DFT results

formula & symmetry & theory & B0 (RPA) [GPa] & experiment \\
\hline
Y2SbO2 & I4/mmm & the RPA on the bulk modulus (on r2SCAN's orbitals) & 82 & - \\
zinc-blende ZnSe & F-43m, no. 216 & the RPA on the bulk modulus (on r2SCAN's orbitals) & 69.4 & bulk modulus 59.5 GPa (cubic, single crystal, 298 K, from single-crystal elastic constants at constant E) \\
AlLaCaO₄ & I4mm, no. 107 & the RPA on the bulk modulus (on r2SCAN's orbitals) & 182 & - \\
AlV₄C₃ MAX phase & P6₃/mmc, no. 194 & the RPA on the bulk modulus (on r2SCAN's orbitals) & 221 & - \\
Al₄W & Cm, no. 8 & the RPA on the bulk modulus (on r2SCAN's orbitals) & 115 & - \\
A15 SnNb₃ & - & the RPA on the bulk modulus (on r2SCAN's orbitals) & 171 & bulk modulus 160 GPa (300 K) \\
SiTe & Fm-3m & the RPA on the bulk modulus (on r2SCAN's orbitals) & 54.2 & - \\
TiWN2 & P4/mmm & the RPA on the bulk modulus (on r2SCAN's orbitals) & 333 & - \\